Within GLLB-SC, SnSi2O6 (C222) (remark: doubtful) is found to have a hole eff. mass (directional harmonic avg.) of 2.314 m₀.
Within PET-OMat-S (machine-learned potential), BaMg₂Al₂ (Cm, #8) is found to have a G_Hill of 16.34 GPa and a Young's modulus (Voigt–Reuss–Hill average) of 41.93 GPa.
PtCuAl₂ (P2/m, #10) (+3% biaxial strain in the (001) plane) was studied in EAM (force field) (remark: doubtful: it relaxed to a cell whose proportions differ from the given one's by over 8%), where its ΔE vs. the undeformed cell equals 18.46 meV per atom and its mean in-plane stress (negative in compression) equals 6.437 GPa.
VNb3N4 (R-3m) (at 10 GPa) was studied in PBEsol, where its relative volume change equals -2.796 %.
Within PET-OMat-S (machine-learned potential), Hf₃Ti₃N₄ (R32, #155) is found to have a stiffness matrix element C44 of 116.4 GPa, a νH of 0.268, a longitudinal sound velocity vl (polycrystalline) of 6.137 km/s, a speed of sound (shear waves, polycrystal) of 3.458 km/s and a Debye temperature from elastic constants of 491.4 K.
Within PET-OMat-S (machine-learned potential), Ti5CN4 (R-3m) (-1% biaxial strain in the (11-20) plane) is found to have a ΔE vs. the undeformed cell of 3.336 meV per atom and a mean in-plane stress (negative in compression) of -5.540 GPa.
Within MS2, PtSi (Fm-3m, #225) (remark: doubtful: it includes the strain energy of another functional's geometry) is found to have an E − E(Pnma) of 390.8 meV per atom.
Within AM05, LaIrGe (I4₁md, #109) is found to have an E_f of -0.80 eV/atom.
H₁₂CuPbN₂O₆ (P-1, #2) was studied in r2SCAN+D3(BJ), where its conduction-band effective mass equals 0.68 m₀.
Experimentally, GaN (P63mc) has a Young's modulus of 290 GPa. Experimentally, GaN (wurtzite, P63mc) has a shear modulus of 121 GPa (single crystal, indentation). GaN (P-6m2, #187) was studied in rev-vdW-DF2, where its G_Hill equals 43.39 GPa, its Young's modulus (Voigt–Reuss–Hill average) equals 112.0 GPa, its stiffness matrix element C11 equals 395.4 GPa, its stiffness matrix element C12 equals 215.5 GPa and its stiffness matrix element C13 equals 20.46 GPa.
AlB₅N₃As₃ (C2, #5) was studied in GFN1-xTB (tight binding) (remark: without LO-TO splitting), where its top zone-centre optical mode equals 1288 cm^-1.
Bi₂FeAlO₆ (R3, #146) was studied in PBEsol (remark: not the ground state; doubtful), where its hole eff. mass (directional harmonic avg.) equals 4.073 m₀.
Within PBEsol, NaCrO₂ (C2/m, #12) (at 8 GPa) is found to have a maximum local spin moment of 2.636 Bohr magnetons.
Within PBEsol, HFeS₂ (Cmcm, #63) (remark: doubtful) is found to have a longest H bond length in the first coordination shell of 1.624 angstrom.
SnSi₂ (Imma, #74) (on the lattice of GeSi2) was studied in PBE, where its density of states N(E) averaged over approximately EF ± 0.2 eV equals 0.126 states/eV per atom.
Within SCAN, Ge₆SeTe₅ (Cm, #8) (+2% biaxial strain in the (001) plane) (remark: doubtful) is found to have a hole eff. mass (directional harmonic avg.) of 0.183 m₀.
Within PET-OMAD-S (machine-learned potential), SeSnO₄ (Cmmm, #65) is found to have a volume per atom of 11.9 A^3/atom.
D019 Ti₃Ga was studied in revPBE (remark: doubtful: it includes the strain energy of another functional's geometry), where its E_f equals -0.29 eV/atom.
When BN (P63/mmc) is measured, the band gap is 6.0 eV (hexagonal). h-BN (P63/mmc) was studied in r2SCAN, where its calculated band-gap energy equals 4.10 eV.
Ba₂TiTe₄ (I4/mmm, #139) was studied in MACE-MPA-0 (machine-learned potential) (remark: without LO-TO splitting), where its top zone-centre optical mode equals 165 cm^-1.
SrPbTi₂O₆ (P4/mmm, #123) (+1.5% biaxial strain in the (001) plane) was studied in PET-MAD-S 1.6 (machine-learned potential), where its volume per atom equals 12.3 A^3/atom.
TaNBr (Cmmm) (at 8 GPa) was studied in SevenNet-0 (machine-learned potential), where its volume per atom equals 15.9 A^3/atom.
Within PBE, YAgO2 (P63/mmc) is found to have a lowest q = 0 optical phonon frequency ν_opt (minus sign if imaginary) of 30.84 cm^-1, a mean electronic dielectric constant ε∞ of 4.915 and a long-wavelength refractive index n∞ averaged over polarisation directions of 2.217.
In experiments on unstrained RbBr (Fm-3m), the band gap is 7.2 eV. rocksalt RbBr (Fm-3m, #225) (-2% uniaxial strain along [001]) was studied in HSE06@PBE, where its calculated minimum vertical band gap equals 5.469 eV.